Simulation summary

Task: estimate the DFT-PBEsol result for a (11-20)-oriented film of Sb (antimony) (about 11 Å thick, with As for the outermost Sb).
Answer: mean nearest-neighbour (NN) spacing 2.615 Å, separation of the outermost nuclei along the surface normal 7.893 Å and first-neighbor distance from a substitutional site to the film's host atoms 2.809 Å

Q: What does PET-OMat-S+D3(BJ) (machine-learned potential) give for trigonal CdZn2TeSe2 (P3m1)?
A: The volume per atom is 26.5 Å³ per atom.

Q: What does DFT (LDA) give for S on the Te site (next to 3 Sb) in rhombohedral GeSb2Te4 (GST124) (R3m) (1 in 16) (remark: doubtful: it includes the strain energy of another functional's geometry)?
A: The substitutional energy is -0.15 eV.

Task: estimate the DFT (LDA) result for a two-dimensional structure of rhombohedral Sb2S3 (antimony trisulfide) (R-3m) (1 layer).
Answer: ionization potential (IP) 6.05 eV

Q: What does DFT-PBE give for a (11-20)-oriented rhombohedral GaInAsSb surface (R3m) (8.6 Å film)?
A: The ionization potential (IP) is 4.73 eV.

Task: estimate the PW91 result for the (111) surface of Cs2GeCl6 (Fm-3m) (11.8 Å film) (remark: doubtful: it includes the strain energy of another functional's geometry).
Answer: specific surface energy 0.04 J/m^2

Task: estimate the rev-vdW-DF2 result for α-GeSe (Pnma).
Answer: volume per atom 23.6 Å³ per atom
Experimentally, GeSe (Pnma) has a volume of 22.57 Å³/atom (diffraction).

Q: What does DFT-PBE give for the (110) surface of HfCoSi (F-43m) (10.2 Å film)?
A: The net spin moment is 0.00 μ_B/atom.

Task: estimate the DFT-r2SCAN result for Sb on the Si site (site 2 of 2) in orthorhombic PtPdSi2 (Pmn2_1) (25% Sb).
Answer: unit-cell edge length a 3.672 Å, lattice parameter b 5.760 Å, lattice parameter c 6.249 Å, average distance from the dopant site to its 8 nearest neighbors 2.819 Å and volume change per atom 10.51 %

Task: estimate the DFT (LDA) result for a (100)-oriented orthorhombic ordered Zr0.5Ti0.5Si surface (Pmn2_1) (9.2 Å film).
Answer: density of states within about 0.2 eV of the Fermi energy 0.542 states/eV per atom

Q: What does DFT-PBEsol give for ferroelectric lithium tantalate (remark: doubtful: it includes the strain energy of another functional's geometry)?
A: The E_f is -2.79 eV per atom.
When it is measured, the formation enthalpy is -2.935 eV/atom (rhombohedral, powder, 298 K, oxide melt solution calorimetry with thermochemical cycle).

Q: What does MS2 give for a two-dimensional structure of P-gold(I) bromide (2 layers)?
A: The ionization potential (IP) is 5.26 eV.

Q: What does rVV10 give for Sb on the Se site (next to 3 Mo) in trigonal WMoSe2Te2 (P3m1) (1 in 8)?
A: The calculated largest gap near EF is 0.495 eV and the calculated energy gap between occupied and unoccupied states is 0.000 eV.

Task: estimate the DFT-PBE result for a (010)-oriented monoclinic Ga5AlAs6 surface (Cm) (6.1 Å film) (remark: doubtful: the reference from which the result counts may be unsound).
Answer: specific surface energy 0.60 J/m^2

Q: What does DFT-r2SCAN give for a neutral Hf interstitial in tetragonal ordered Zr0.5Hf0.5O2 (P-4m2) (24-atom cell, from the pure elements) (remark: doubtful: it includes the strain energy of another functional's geometry)?
A: The defect formation enthalpy ΔHf is 4.45 eV.

Q: What does PBEsol0 give for a neutral S interstitial in tetragonal TiS2 (titanium disulfide) (I4_1/amd) (24-atom cell) (remark: doubtful: the step to a band edge, which was taken from another method's bands, may not hold here)?
A: The calculated largest gap near EF is 1.221 eV and the calculated energy gap between occupied and unoccupied states is 1.221 eV.
Experiment gives undoped TiS2 (CdI2 type, P-3m1) a band gap of 0.3 eV (single crystal).